formula  symmetry  system  method  remark  result  expt.
NbMoN2  P-3m1  -  PET-OMat-S (machine-learned potential)  -  lowest optical-branch frequency at the BZ center (negative for an imaginary mode) 160.7 1/cm  -
atokite (Pd3Sn)  -  -0.5% uniaxial strain along [111]  GGA-PBEsol  without LO-TO splitting  highest Γ-point phonon frequency 208 1/cm  -
CuAlSSe  Cc  -  SevenNet-0 (machine-learned potential)  -  bulk modulus B0 68 GPa  -
fluorite-type Al2Cu  Fm-3m, No. 225  -  DFT-LDA  -  volume 15.2 Å^3/atom  Al2Cu (I4/mcm): volume = 14.96 Å³/atom (diffraction)
CuGe2Zn3O6  P4mm, No. 99  on the lattice of CuGe2Sn3O6  rSCAN  -  maximum atom-resolved spin moment 0.000 Bohr magnetons  -
Ag2CuTi  P4/mmm, No. 123  at 16 GPa  GGA-PBEsol  -  volume 14.2 Å^3/atom  -
GaB2P3  Cmc21  -  HSE06@PBE  -  calculated band gap 0.94 eV  -
Hf4SnSe10  -  free-standing 2D crystal  DFT-LDA  -  electron affinity χ 5.61 eV  -
SnSi5C6  P3m1, No. 156  -4.5% biaxial strain in the (0001) plane  GGA-PBE  doubtful: the gap is so narrow that the bands may be crossed or inverted  calculated band gap 0.12 eV  -
CuAl  P-6m2  -  PET-OMat-S (machine-learned potential)  -  volume 13.5 Å^3/atom  CuAl (C2/m): volume = 14.03 Å³/atom (diffraction)
In3Ga2AlP6  Cm, No. 8  -  PET-MAD-S 1.6 (machine-learned potential)  without LO-TO splitting  highest Γ-point phonon frequency 418 1/cm  -
LiAgGa2O4  P3m1, No. 156  -  HSE  -  calculated band gap 0.00 eV  -
HfTiGe2  Amm2  +2% biaxial strain in the (001) plane  PET-OMAD-S (machine-learned potential)  -  volume 17.2 Å^3/atom  -
SnWO5  Pm, No. 6  +2.4% uniaxial strain along [100]  SevenNet-0 (machine-learned potential)  -  strain energy Es 4.080 meV/atom; uniaxial normal stress (compression negative) 3.613 GPa  -
AlB2-type NbB2  P6/mmm, No. 191  -1.2% biaxial strain in the (0001) plane  vdW-DF-cx  -  D(E) averaged from about 0.2 eV below to about 0.2 eV above EF 0.335 states/eV per atom; mean magnitude of the group velocity on the Fermi surface 8.448 10⁵ m/s  -
FePd  R-3m, No. 166  -  r²SCAN  -  D(E) averaged from about 0.2 eV below to about 0.2 eV above EF 0.844 states/eV per atom; mean magnitude of the group velocity on the Fermi surface 3.989 10⁵ m/s; spin polarization near EF -67.91 %; maximum atom-resolved spin moment 3.159 Bohr magnetons  FePd (CuAuI type, P4/mmm): ordered moment = 2.85 μB (for Fe)
ordered Zr0.5Ti0.5Ge  Amm2, No. 38  +1% biaxial strain in the (001) plane  AM05  -  calculated band gap 0.00 eV  -
SnGe2Sb2Te6  R3m, No. 160  -  r2SCAN+rVV10  -  calculated band gap 0.00 eV  -
MgNiSn2H6  Amm2, No. 38  -  rev-vdW-DF2  -  D(E) averaged from about 0.2 eV below to about 0.2 eV above EF 0.107 states/eV per atom  -
VPtTe4  P2/m, No. 10  +6.75% shear strain between [100] and [010]  PBE+D3(BJ)  -  calculated band gap 0.00 eV  -
wurtzite CdS  P63mc  -  SevenNet-0 (machine-learned potential)  -  volume 26.3 Å^3/atom  volume = 25.12 Å³/atom (diffraction)
antiperovskite Cr3GaN  -  -1.5% uniaxial strain along [111]  DFT-LDA  -  calculated band gap 0.00 eV  -
Fe3Pt6Ni2Ag  C2/m, No. 12  +1.2% biaxial strain in the (010) plane  GGA-PBE  -  volume 14.5 Å^3/atom  -
BN  -  free-standing 2D crystal, +2.4% biaxial strain in its plane  HSE  -  ionization potential 6.65 eV  -
MgGeN2  P3m1, No. 156  -  PET-MAD-S 1.6 (machine-learned potential)  -  G_VRH 83.83 GPa; E_Hill 208.8 GPa; C11 261.8 GPa; C12 90.09 GPa; C13 54.36 GPa; C33 310.0 GPa  -
Pb2ZrSnO6  P4mm, No. 99  -  DFT-LDA  -  hole effective mass mh* harmonically averaged over directions 0.669 m₀  -
AgCu2Sb  F-43m, No. 216  at 6 GPa  r²SCAN  -  D(E) averaged from about 0.2 eV below to about 0.2 eV above EF 0.276 states/eV per atom; mean magnitude of the group velocity on the Fermi surface 6.495 10⁵ m/s  -
zinc-blende HfC  F-43m  +2.4% uniaxial strain along [111], other dimensions held  GGA-PBEsol  -  lowest optical-branch frequency at the BZ center (negative for an imaginary mode) 539.7 1/cm  -
SbGaNAs  R3m, No. 160  -  r2SCAN+D3(BJ)  -  calculated band gap 0.00 eV  -
zinc-blende ZnS  F-43m  +2% uniaxial strain along [111]  Stillinger-Weber (force field)  -  strain energy Es 1.535 meV/atom; uniaxial normal stress (compression negative) 1.072 GPa  -
CuPt-ordered InGaP2  R3m  -  GGA-PBE  -  lowest optical-branch frequency at the BZ center (negative for an imaginary mode) 64.09 1/cm  -
O2-type LiCoO2  -  -1.5% biaxial strain in the (0001) plane  GGA-PBEsol  without LO-TO splitting  highest Γ-point phonon frequency 646 1/cm  unstrained LiCoO2 (rhombohedral layered, R-3m): highest zone-centre phonon = 595 cm⁻¹ (Raman spectroscopy)